Computed values

Al4AsSb3 [Cm, #8], under biaxial strain of +1.5% in the (010) plane by PBEsol => lattice constant a 14.38 Å, length of lattice vector b 4.241 Å, lattice constant c 7.513 Å, theoretical density 4.035 g/cm³, mean nearest-neighbour (NN) spacing 2.588 Å, shortest Al nearest-neighbour distance 2.502 Å
LaPdGa2 [Cmmm, #65], -3% axial strain in the [001] direction by PBE => lattice constant a 4.379 Å, length of lattice vector b 18.65 Å, lattice constant c 4.206 Å, theoretical density 7.440 g/cm³, mean nearest-neighbour (NN) spacing 2.733 Å, shortest Ga nearest-neighbour distance 2.533 Å
TaWSSe3 [P3m1], +0.75% biaxial strain in the (0001) plane by PBE+D3(BJ) => lattice constant a 3.349 Å, lattice constant c 12.49 Å, theoretical density 8.675 g/cm³, mean nearest-neighbour (NN) spacing 2.527 Å, shortest Se nearest-neighbour distance 2.548 Å, largest Se–ligand distance in the first coordination shell 2.594 Å
Si8C7Ge [Pm], -1.5% uniaxial strain along [010] by PBEsol => lattice constant a 5.552 Å, length of lattice vector b 3.087 Å, lattice constant c 10.52 Å, theoretical density 3.513 g/cm³, mean nearest-neighbour (NN) spacing 1.909 Å, shortest Ge nearest-neighbour distance 2.190 Å
CdHg2ZnTe4 [Pmm2] by PBEsol => lattice constant a 4.522 Å, length of lattice vector b 9.075 Å, lattice constant c 6.404 Å, theoretical density 6.884 g/cm³, mean nearest-neighbour (NN) spacing 2.728 Å
In8N5P3 [P3m1, #156], under biaxial strain of +1.5% in the (0001) plane by PBE => lattice constant a 3.853 Å, lattice constant c 24.65 Å, theoretical density 5.667 g/cm³, mean nearest-neighbour (NN) spacing 2.288 Å, shortest In nearest-neighbour distance 2.181 Å, largest In–ligand distance in the first coordination shell 2.550 Å
rock-salt yttrium monotelluride [Fm-3m, #225] by PBE => lattice constant a 6.168 Å, theoretical density 6.129 g/cm³, mean nearest-neighbour (NN) spacing 3.084 Å [expt.: a = 6.095 Å (NaCl type)]
Ge2SeTe [Cm, #8], under biaxial strain of -1% in the (010) plane by r2SCAN => lattice constant a 7.579 Å, length of lattice vector b 4.083 Å, lattice constant c 6.920 Å, theoretical density 5.743 g/cm³, mean nearest-neighbour (NN) spacing 2.659 Å, shortest Se nearest-neighbour distance 2.597 Å
BFN (Ba2FeNbO6) [P4/mmm, #123], under biaxial strain of +0.8% in the (110) plane by PBEsol => lattice constant a 3.998 Å, lattice constant c 8.308 Å, theoretical density 6.495 g/cm³, mean nearest-neighbour (NN) spacing 2.140 Å, shortest Ba nearest-neighbour distance 2.765 Å, largest Ba–ligand distance in the first coordination shell 3.005 Å
Pb2SO5 [C2/m] by r2SCAN => lattice constant a 13.78 Å, length of lattice vector b 5.700 Å, lattice constant c 7.072 Å, theoretical density 6.971 g/cm³, mean nearest-neighbour (NN) spacing 1.789 Å, cell angle beta (conventional cell) 115.4 degrees [expt.: a = 13.769, b = 5.698, c = 7.079 Å (X-ray diffraction, on the paper's own axes), density = 6.92 g/cm³ (lanarkite, given as specific gravity)]
thortveitite-type scandium pyrosilicate, under biaxial strain of +1% in the (001) plane by PBE => lattice constant a 6.619 Å, length of lattice vector b 8.664 Å, lattice constant c 4.694 Å, theoretical density 3.271 g/cm³, mean nearest-neighbour (NN) spacing 1.727 Å, shortest Si nearest-neighbour distance 1.628 Å [expt.: Sc2Si2O7 (C2/m): a = 6.503, b = 8.498, c = 4.682 Å (structure refinement, on the paper's own axes); unstrained Sc2Si2O7 (thortveitite, C2/m): density = 3.3 g/cm³]
HoMnIn4 [Pmma] by PBE => lattice constant a 8.644 Å, length of lattice vector b 4.288 Å, lattice constant c 7.481 Å
HfZr5N6 [Pmmm, #47] by PBEsol => lattice constant a 3.211 Å, length of lattice vector b 4.544 Å, lattice constant c 9.646 Å, theoretical density 8.478 g/cm³, mean nearest-neighbour (NN) spacing 2.262 Å, shortest Zr nearest-neighbour distance 2.268 Å
Mg3MnO4 [C2/m, #12] by PBEsol => lattice constant a 10.03 Å, length of lattice vector b 2.999 Å, lattice constant c 5.233 Å, theoretical density 4.112 g/cm³, mean nearest-neighbour (NN) spacing 2.109 Å, cell angle beta (conventional cell) 100.2 degrees
Y3TaO7 [C2221, #20], under biaxial strain of +1.5% in the (001) plane by PBEsol => lattice constant a 7.578 Å, length of lattice vector b 10.60 Å, lattice constant c 7.323 Å, theoretical density 6.323 g/cm³, mean nearest-neighbour (NN) spacing 2.099 Å, shortest Ta nearest-neighbour distance 1.928 Å [expt.: Y3TaO7 (C2221): a = 7.424, b = 10.476, c = 7.452 Å (diffraction, on the paper's own axes)]
Cs2Sn2Cl3Br3 [P4mm, #99] by PBEsol => lattice constant a 5.653 Å, lattice constant c 11.36 Å, theoretical density 3.883 g/cm³, mean nearest-neighbour (NN) spacing 2.997 Å
alpha-germanium(II) sulfide by rev-vdW-DF2 => lattice constant a 10.56 Å, length of lattice vector b 3.685 Å, lattice constant c 4.278 Å, theoretical density 4.175 g/cm³, mean nearest-neighbour (NN) spacing 2.461 Å, shortest interatomic distance involving Ge 2.461 Å [expt.: a = 10.494, b = 3.642, c = 4.305 Å (orthorhombic layered, single crystal, 300 K, single-crystal XRD, on the paper's own axes), density = 4.24 g/cm³ (single crystal, 298 K)]
Na2ZnCr2O6 [Fdd2, #43] by PBE+U => lattice constant a 7.453 Å, length of lattice vector b 22.15 Å, lattice constant c 7.914 Å
Ti2ZrSnO8 [I-4], -2.4% uniaxial strain along [001] by PBEsol => lattice constant a 4.955 Å, lattice constant c 10.26 Å, theoretical density 5.715 g/cm³, mean nearest-neighbour (NN) spacing 1.898 Å, shortest Ti nearest-neighbour distance 1.847 Å, largest Ti–ligand distance in the first coordination shell 1.859 Å
zinc-blende aluminium phosphide by PBE => lattice constant a 5.505 Å, theoretical density 2.307 g/cm³, mean nearest-neighbour (NN) spacing 2.384 Å, shortest Al nearest-neighbour distance 2.384 Å, largest Al–ligand distance in the first coordination shell 2.384 Å [expt.: a = 5.46 Å (cubic), density = 2.4 g/cm³ (cubic, 300 K)]
SnSb2Te4 [I-4m2], -1% uniaxial strain along [001] by PBEsol => lattice constant a 6.118 Å, lattice constant c 12.07 Å, theoretical density 6.414 g/cm³, mean nearest-neighbour (NN) spacing 3.026 Å, shortest Te nearest-neighbour distance 2.994 Å, largest Te–ligand distance in the first coordination shell 3.059 Å [expt.: unstrained SnSb2Te4 (trigonal, R-3m): density = 6.493 g/cm³ (calculated from lattice parameters)]
silver aluminum oxide (AgAlO2) [R3m, #160], P = 4.5 GPa by PBE => lattice constant a 2.869 Å, lattice constant c 18.22 Å, theoretical density 6.398 g/cm³, mean nearest-neighbour (NN) spacing 1.980 Å
Ti2AuCuSi4 [P-4m2, #115], P = 15 GPa by PBEsol => lattice constant a 3.533 Å, lattice constant c 8.332 Å, theoretical density 7.481 g/cm³, mean nearest-neighbour (NN) spacing 2.513 Å, shortest Cu nearest-neighbour distance 2.498 Å, largest Cu–ligand distance in the first coordination shell 2.508 Å
germanium oxide (GeO2) [C2/c, #15] by PBE => lattice constant a 9.242 Å, length of lattice vector b 5.064 Å, lattice constant c 9.255 Å, theoretical density 3.498 g/cm³, mean nearest-neighbour (NN) spacing 1.751 Å, cell angle beta (conventional cell) 113.5 degrees [expt.: GeO2 (phase not stated): density = 4.2 g/cm³]
InBAl2As4 [Pm, #6] by LDA => lattice constant a 5.594 Å, length of lattice vector b 3.859 Å, lattice constant c 7.796 Å, theoretical density 4.729 g/cm³, mean nearest-neighbour (NN) spacing 2.283 Å, cell angle beta (conventional cell) 90.09 degrees
Ti3MoCo2 [Fmm2, #42], +3% axial strain in the [100] direction by PBE => lattice constant a 5.100 Å, length of lattice vector b 8.522 Å, lattice constant c 8.044 Å, theoretical density 6.791 g/cm³, mean nearest-neighbour (NN) spacing 2.517 Å, shortest Mo nearest-neighbour distance 2.575 Å
Tm3Ni6Al2 [Im-3m, #229] by PBE => lattice constant a 8.830 Å [expt.: a = 8.86 Å (Ce3Ni6Si2 type)]
Eu4HfAl15 [R-3m, #166] by PBE+U => lattice constant a 6.182 Å, lattice constant c 36.44 Å
ZrGe2N4 [R3m, #160] by PBEsol => lattice constant a 6.029 Å, lattice constant c 15.08 Å, theoretical density 6.138 g/cm³, mean nearest-neighbour (NN) spacing 1.982 Å, shortest Ge nearest-neighbour distance 1.886 Å, largest Ge–ligand distance in the first coordination shell 2.105 Å
Lu12FeNi2Ga2 [I4/mmm, #139] by PBE => lattice constant a 9.275 Å, lattice constant c 9.361 Å
silicon dioxide (SiO2) [P6222, #180], under biaxial strain of -3% in the (0001) plane by PBEsol => lattice constant a 4.931 Å, lattice constant c 5.756 Å, theoretical density 2.470 g/cm³, mean nearest-neighbour (NN) spacing 1.610 Å, shortest Si nearest-neighbour distance 1.610 Å, largest Si–ligand distance in the first coordination shell 1.610 Å [expt.: unstrained SiO2 (β-quartz, P6222): a = 5.01, c = 5.446 Å, density = 2533 kg/m³ (high-temperature phase)]
Pb3HgMgTe5 [R3m, #160] by PBE => lattice constant a 4.509 Å, lattice constant c 55.20 Å, theoretical density 7.609 g/cm³, mean nearest-neighbour (NN) spacing 3.143 Å, shortest Pb nearest-neighbour distance 3.236 Å, largest Pb–ligand distance in the first coordination shell 3.303 Å